Simulation summary

[GGA-PBEsol] intermetallic Cu2Ag (C2/m, monoclinic): cell volume per atom = 13.2 Å³ per atom
[LDA] AgHBr2 (I4/mcm): cell volume per atom = 18.6 Å³ per atom
[r2SCAN+rVV10] Mo1 S4 Se2 Ta2 (P-6m2, hexagonal): cell volume per atom = 20.5 Å³ per atom
[GGA-PBEsol] potassium thallium indium chloride KTlIn2Cl4 (P2/m, monoclinic): cell volume per atom = 31.1 Å³ per atom
[r²SCAN] intermetallic TaNb2Mo4 (R3m, rhombohedral): cell volume per atom = 17.1 Å³ per atom
[MACE-MPA-0 (machine-learned potential)] C2 Si2 Ta1 Ti3 (Pmm2, orthorhombic), at 3 GPa: cell volume per atom = 13.4 Å³ per atom
[GGA-PBEsol] zirconium cobalt nickel germanide ZrCo5NiGe6 (Cmm2, orthorhombic), (010) biaxial strain, ε = -2%: cell volume per atom = 12.6 Å³ per atom
[r²SCAN] magnesium iridium zinc oxide MgIrZn2O6 (R3, rhombohedral): cell volume per atom = 10.5 Å³ per atom
[MS1] Al2BiSbO8 (Immm): cell volume per atom = 10.8 Å³ per atom
[rev-vdW-DF2] hafnium tin platinum sulfide HfSnPtS6 (P-31c, trigonal): cell volume per atom = 22.0 Å³ per atom
[r2SCAN+D3(BJ)-ATM] ordered Zr0.5Ti1.5B (P-1, triclinic), (100) biaxial strain, ε = +0.75%: cell volume per atom = 14.0 Å³ per atom
[LDA] ZrAuGa (P-6m2): cell volume per atom = 17.7 Å³ per atom
[r²SCAN] As1 N1 O1 Th2 (P2/m, monoclinic): cell volume per atom = 20.0 Å³ per atom
[GGA-PBEsol] intermetallic Pt5Ni3 (Cmmm, orthorhombic): cell volume per atom = 13.4 Å³ per atom
[GGA-PBEsol] lead cadmium tin selenide Pb2Cd2SnSe5 (P-1, triclinic), at 3 GPa: cell volume per atom = 24.3 Å³ per atom
[r²SCAN] intermetallic Y2Hg2In (P4/mbm, tetragonal): cell volume per atom = 25.4 Å³ per atom
[LDA] H8TiN2F6 (P-3m1): cell volume per atom = 7.4 Å³ per atom; vs expt.: volume = 8.39 Å³/atom (diffraction)
[PET-MAD-S 1.6+D3(BJ) (machine-learned potential)] C10H8N2S2 (P21/c, monoclinic), at 6 GPa: cell volume per atom = 8.4 Å³ per atom; vs expt.: C10H8N2S2 (P21/c) at ambient pressure: volume = 10.94 Å³/atom (153 K, diffraction)
[GGA-PBEsol] Al3 Ga4 P3 Sb4 (R3m, rhombohedral), (0001) biaxial strain, ε = +1.6%: cell volume per atom = 25.7 Å³ per atom
[GGA-PBEsol] magnesium scandium tungsten oxide Mg2ScWO6 (R3, rhombohedral), R3-ordered, unlike-pair fraction 75%: cell volume per atom = 10.8 Å³ per atom
[SevenNet-l3i5 (machine-learned potential)] Pd7Al3 (C2/m): cell volume per atom = 14.9 Å³ per atom
[GFN1-xTB (tight binding)] BiSe2 (P-1), at 1 GPa (remark: doubtful): cell volume per atom = 25.1 Å³ per atom
[r2SCAN+rVV10] hafnium platinum selenide HfPt2Se6 (C2/m, monoclinic): cell volume per atom = 23.0 Å³ per atom
[GGA-PBEsol] intermetallic Mg4Pt2PdIn (R-3m, rhombohedral): cell volume per atom = 16.6 Å³ per atom
[r²SCAN] Al1 B2 Lu1 O6 (R-3, rhombohedral), (0001) biaxial strain, ε = +1.6%: cell volume per atom = 9.7 Å³ per atom
[GGA-PBEsol] lead tin sulfide Pb4Sn3S7 (Imm2, orthorhombic): cell volume per atom = 24.8 Å³ per atom
[GGA-PBEsol] intermetallic TaPt5 (P-62m, hexagonal): cell volume per atom = 15.3 Å³ per atom
[r2SCAN+rVV10+SOC] Se2 Ta1 Te2 Zr1 (P-3m1, trigonal): cell volume per atom = 26.3 Å³ per atom
[HSE] V3Co (Pm-3n), -2% uniaxial strain along [001]: cell volume per atom = 11.9 Å³ per atom
[r²SCAN] Al3 In3 P5 Sb1 (P3m1, trigonal): cell volume per atom = 24.3 Å³ per atom
[r²SCAN] ordered Zr0.5Ti0.5PdSi (P-4m2, tetragonal), P-4m2-ordered, unlike-pair fraction 33%: cell volume per atom = 18.5 Å³ per atom
[r²SCAN] ScAg2O4 (I41/a): cell volume per atom = 11.6 Å³ per atom